DFT results

| Crystal | Space group | System | Method | Remark | Result | lab value |
|---|---|---|---|---|---|---|
| WRu2Zn | P4/mmm | - | vdW-DF3-opt1 | - | volume 14 Å³ per atom | - |
| B2AsP | P3m1 | 2 + 2 superlattice | TASK | - | calculated band gap 1.2 eV | - |
| Pd2Al3Sn | Pn-3m | - | HSE06 | - | calculated band gap 0.0 eV | - |
| cubic pyrochlore Ca2Ta2O7 | - | at 7.5 GPa | r2SCANh | - | calculated smallest direct gap 3.586 eV | - |
| Pt3Al | Pm-3m | +1.6% biaxial strain in the (110) plane, other dimensions held | HSE06 | - | lowest optical phonon at the zone centre (negative if imaginary) 90.10 cm⁻¹ | - |
| TiGaN2 | P4/mmm | - | LDA | doubtful: the cell and its end members may not have kept one structure | energy of mixing from GaN and TiN in the Fm-3m structure 164.2 meV/atom | - |
| SrTa2O6 | P4/mmm | - | PBEsol | - | lowest optical phonon at the zone centre (negative if imaginary) 67.82 cm⁻¹ | - |
| Na2MoF5 | P4/mmm | - | r2SCAN+SOC | not the ground state | net magnetic moment 0.4 μB per atom | - |
| LiSr2CuAs2 | P-6m2 | - | r2SCAN | doubtful: two programs disagree under PBEsol | mean lattice thermal conductivity at 300 K 3.797 W/(m K); lattice thermal conductivity across the c axis at 300 K 4.125 W/(m K); lattice thermal conductivity along the c axis at 300 K 3.143 W/(m K); mean lattice thermal conductivity at 300 K with a single isotope of each element 3.880 W/(m K) | - |
| Sc2CuPd | Fm-3m | - | r2SCAN | without LO-TO splitting | highest zone-center phonon frequency 243 cm⁻¹ | - |
| NaCl-type TlI | - | - | r2SCAN+rVV10 | - | volume 42 Å³ per atom | TlI (Pm-3m): volume 36.99 Å³/atom (diffraction) |
| NiAl2 | P-62m | on the lattice of IrAl2 | HSE06 | - | density of states within about 0.2 eV of the Fermi level 0.302 states/eV per atom | - |
| In4Al2PSb5 | P3m1 | - | r2SCAN | - | lowest optical phonon at the zone centre (negative if imaginary) 25.41 cm⁻¹ | - |
| PdPt2TeS4Se | P1 | - | rVV10 | - | bulk modulus 54 GPa | - |
| BeHg3Se2Te2 | Pmm2 | - | TM | - | formation energy -0.1 eV per atom | - |
| CaPdTe | F-43m | - | MS2 | doubtful: the gap is so narrow that the bands may be crossed or inverted | calculated band gap 0.1 eV | - |
| WMoIrAl | Pmmm | - | r2SCAN | - | calculated band gap 0.0 eV | - |
| ScInWO6 | P-31c | - | PBEsol | - | lowest optical phonon at the zone centre (negative if imaginary) 86.66 cm⁻¹; mean electronic relative permittivity 5.400; long-wavelength refractive index (mean over directions) 2.324; birefringence (extraordinary less ordinary index) -0.211 | - |
| CsTlK2I4 | P2/m | - | MS-PBEl | - | formation energy -1.4 eV per atom | - |
| TaAu | P4/nmm | 2 + 2 superlattice | r2SCAN | - | calculated band gap 0.0 eV | - |
| AlAsO4 | P3121 | +1.5% biaxial strain in the (0001) plane | PET-OMat-S (machine-learned potential) | - | lowest optical phonon at the zone centre (negative if imaginary) 50.66 cm⁻¹ | - |
| CaCN2 | R-3m | - | PBEsol | - | formation energy -1.0 eV per atom | formation enthalpy -84 kcal/mol, or -0.911 eV/atom (298 K) |
| Sc2O3 | P63/mmc | on the lattice of In2O3 | r2SCAN | doubtful: two programs disagree under PBEsol | lowest optical phonon at the zone centre (negative if imaginary) 51.13 cm⁻¹ | - |
| In3PAs2 | P63mc | - | r2SCAN | - | volume 28 Å³ per atom | - |
| InS | F-43m | - | r2SCAN+D3(BJ) | - | formation energy -0.3 eV per atom | InS (Pnnm): formation enthalpy -33 kcal/mol (298 K) |
| ZnTe | F-43m | +2.25% shear strain between [110] and [001] | bond-order (force field) | - | energy relative to the unstrained cell 1.141 meV/atom; shear stress 0.592 GPa | - |
| Hf2SnS5Te | P1 | - | PET-MAD-S 1.6+D3(BJ) (machine-learned potential) | - | formation energy -1.3 eV per atom | - |
| AuIn2Ga | R3m | - | HSE06 | - | formation energy -0.1 eV per atom | - |
| TaRuCo | P63/mmc | -1.5% uniaxial strain along [0001] | LDA | - | volume 13 Å³ per atom | - |
| Ga5Al2SbAs6 | R3m | +2% uniaxial strain along [11-20] | PBEsol | - | mean transverse strain -0.494 % | - |
| PtPdNi2Si2 | P4mm | -0.8% uniaxial strain along [001] | OFR2 | - | volume 12 Å³ per atom | - |
| SrGaN | P4/nmm | -2% uniaxial strain along [100] | MACE-MPA-0 (machine-learned potential) | - | volume 19 Å³ per atom | - |